DFT results

formula; symmetry; case; theory; result; measured
Sb4Te3; R-3m; -; r2SCAN+D4; volume 32.4 Å3/atom; volume = 31.50 Å³/atom (293 K, diffraction)
TaPd12In3; Cmmm; (010) surface plane; r2SCAN meta-GGA; γ_surf 1.42 J/m^2; -
GaAlN2; Pmc2_1; -; r2SCAN meta-GGA; net spin moment 0.00 μB per atom; -
In2Zr3Te6; C2/m; -; r2SCAN+rVV10; "ρ 6.23 g/cm^3; decomposition energy (negative if stable) 54 meV/atom; atomization energy per atom 4.29 eV atom⁻¹; DOS at the Fermi level 0.45 per eV per atom"; -
Ba3AlN3; P6_3/m; -; HSE06 hybrid DFT; computed VBM–CBM gap 1.11 eV; -
ScCd2; P6/mmm; -; r2SCAN meta-GGA; "surface energy for the energetically favored orientation and termination 0.89 J/m^2; work function Φ for the most stable facet and termination 4.00 eV"; -
Sc2ZnGe2; P4/mbm; -; r2SCAN meta-GGA; net spin moment 0.00 μB per atom; -
Ni7Pt3; Pmm2; point defect Al_i; r2SCAN meta-GGA; change in total magnetization of the cell upon insertion of one Al atom -0.71 μ_B; -
Ca3MgTe4; Pm-3m; -; r2SCAN+rVV10; "ρ 4.43 g/cm^3; atomization energy per atom 3.95 eV atom⁻¹"; -
MgCd4Te5; I-4; -; r2SCAN meta-GGA; "shear modulus 14 GPa; Young's modulus of elasticity 37 GPa"; -
CsCl-type YIn; -; -; r2SCAN+rVV10; net spin moment 0.00 μB per atom; -
SrInP; Pnma; -; r2SCAN meta-GGA; "ρ 4.66 g/cm^3; decomposition energy (negative if stable) 21 meV/atom; atomization energy per atom 3.43 eV atom⁻¹; DOS at the Fermi level 0.08 per eV per atom"; -
KPbVO4; Pnma; neutral point defect Va_O, at the O-rich extreme; r2SCAN meta-GGA; formation energy 4.83 eV; -
Y2Ni2In; Cmmm; -; DFT (PBEsol); "shear modulus 40 GPa; Young's modulus of elasticity 104 GPa"; -
Ce2NiGa10; I4/mmm; (114) surface plane; r2SCAN meta-GGA; E_vac − EF 4.13 eV; -
α-Ta3Ge; -; point defect N_i; r2SCAN meta-GGA; "ΔV on adding one N atom 5.0 Å³; change in total magnetization of the cell upon insertion of one N atom 0.00 μ_B"; -
SrZnGe; P6_3/mmc; (10-12) surface plane; r2SCAN meta-GGA; γ_surf 0.89 J/m^2; -
Sc4RhIn3; Im-3m; (321) surface plane; r2SCAN meta-GGA; γ_surf 1.10 J/m^2; -
RbCuZrTe3; Cmcm; -; r2SCANh; computed VBM–CBM gap 0.36 eV; -
LiPt7; Fm-3m; -; r2SCAN meta-GGA; net spin moment 0.00 μB per atom; -
Ni4GeSi3; P21/m; -; revTPSS; net spin moment 0.00 μB per atom; -
SrMg12; I4/mmm; -; r2SCAN meta-GGA; volume 24.9 Å3/atom; -
tetraindium tritelluride; Pnnm; -; HSE06 hybrid DFT; "computed minimum direct band gap 0.62 eV; computed band gap including spin-orbit coupling 0.57 eV; ρ 6.01 g/cm^3; decomposition energy (negative if stable) 22 meV/atom"; band gap = 0.46 eV, band gap = 0.48 eV
Ti3InO; Pm-3m; (211) surface; r2SCAN meta-GGA; γ_surf 1.59 J/m^2; -
D024 TiPd3; -; (10-11) surface plane; r2SCAN meta-GGA; γ_surf 1.98 J/m^2; -
Hg3S2F2; I213; -; r2SCAN+rVV10; net spin moment 0.00 μB per atom; -
Nb3Co2Si; Fd-3m; (111) surface, slab: large; the study of adsorption in BEEF-vdW (on RPBE's structures); BEEF-vdW ensemble spread of the H* binding energy 0.08 eV; -
Tl2SnSeS2; C2/m; -; G0W0 with spin-orbit coupling; computed VBM–CBM gap 1.73 eV; -
stannite Cu2HgSnS4; -; -; r2SCAN+rVV10; "Wulff shape elongation 1; flatness of the crystal's equilibrium form 1.16; dominant facet family's share of the equilibrium crystal shape (ECS) area 29 %; area-weighted mean surface energy from the Wulff construction 0.57 J/m^2; formation energy ΔEf for a 5 nm crystallite -0.293 eV atom⁻¹; Wulff crystal sphericity 0.95"; -
Sc8In7RhF48; R-3; -; r2SCAN meta-GGA; net spin moment 0.00 μB per atom; -
MgSn2As2; R-3m; (01-18) surface plane; r2SCAN+rVV10; E_vac − EF 4.14 eV; -
chalcopyrite magnesium silicon arsenide; I-42d; -; DD-r2SCANH with spin-orbit coupling; computed VBM–CBM gap 1.97 eV; band gap = 1.83 eV